CaF2-type CoSi2, under 4.5 GPa pressure | r2SCAN meta-GGA | mean atomic volume 12.2 Å³/atom; vs experiment: CoSi2 (Fm-3m) at ambient pressure: volume = 12.87 Å³/atom (diffraction)
NiAg [R-3m], under uniaxial strain of +1.5% in the [0001] direction | DFT (PBE) | average band velocity magnitude at EF 3.137 10⁵ m/s | strain energy per atom 1.840 meV per atom | applied uniaxial stress (σ > 0 for tension) 2.632 GPa
Cr2WMoN4 [P3m1], -2% biaxial strain in the (0001) plane | r2SCAN meta-GGA | density of states N(E) averaged over approximately EF ± 0.2 eV 0.493 states/eV per atom
ZrWSi2 [P-6m2] | WC | calculated band gap 0.00 eV
ordered CdS0.8Se0.2 [R3m], under 2 GPa pressure | DFT (PBE) | calculated minimum direct band gap 0.742 eV
B3N2P [Imm2], +1.5% shear deformation between [001] and [100] | GW (G₀W₀@PBE) | calculated minimum direct band gap 1.765 eV
NaLaZr2O6 [Fm-3m] | DFT (PBEsol) | mean atomic volume 13.8 Å³/atom
Sc6InAlN8 [Pmmm], under uniaxial strain of -0.75% in the [100] direction | DFT (PBE) | average electron effective mass 0.26 m_e
Th2N2BrCl [P21/m], biaxially strained by -1.5% in the (001) plane | r2SCAN+rVV10 | average electron effective mass 0.63 m_e
VWN2 [R-3m] | PET-OMat-S (machine-learned potential) | heat of formation -0.48 eV per atom
Mn2NiGaAl4 [Pmmm] | r2SCAN meta-GGA | magnetic moment per atom 0.71 μ_B/atom
Ge2SSe [Pmn21], +3% biaxial strain in the (010) plane | DFT-LDA | calculated minimum direct band gap 1.124 eV; vs experiment: unstrained Ge2SSe (alloy, Pnma): smallest direct gap = 1.38 eV (polarised absorption and photoreflectance)
MgZn2O3 [Cc], -4.5% uniaxial strain along [001], other dimensions held | MACE-MPA-0 (machine-learned potential) | strain energy per atom 14.70 meV per atom | applied uniaxial stress (σ > 0 for tension) -8.641 GPa
Si [Ia-3], +1.5% biaxial strain in the (001) plane | DFT (PBE) | lowest optical-branch frequency at the BZ center (negative for an imaginary mode) 156.8 cm^-1
NaScTi2O6 [P4/mmm] | r2SCAN+rVV10 | calculated band gap 1.85 eV
FeWS3Se [P3m1], under 1.5 GPa pressure | DFT-LDA | magnetic moment per atom 0.27 μ_B/atom
FePtNi2 [P-3m1] | AM05 | heat of formation 0.00 eV per atom
SrTi2ZrO6 [P4/mmm] | r2SCAN meta-GGA | mean atomic volume 11.6 Å³/atom
MgLaLuO4 [I4mm] | SevenNet-0 (machine-learned potential) (remark: without LO-TO splitting) | highest optical phonon frequency at Γ 759 cm^-1
ordered In0.5Ga0.5Sb [R-3m] | vdW-DF-cx | density of states N(E) averaged over approximately EF ± 0.2 eV 0.605 states/eV per atom | average band velocity magnitude at EF 8.738 10⁵ m/s
WVS2Se2 [P-6m2], +1% uniaxial strain along [1-100] | PBE+D3(BJ) | magnetic moment per atom 0.12 μ_B/atom
MgCdS2 [P3m1], at 8 GPa | SevenNet-l3i5 (machine-learned potential) | mean atomic volume 21.9 Å³/atom
Hf2GeO6 [P-3m1], on the lattice of Hf2ZrO6 | TPSS | calculated band gap 1.88 eV
InGaO3 [Cm], under uniaxial strain of +0.75% in the [010] direction | PET-OMat-S (machine-learned potential) | strain energy per atom 0.401 meV per atom | applied uniaxial stress (σ > 0 for tension) 1.313 GPa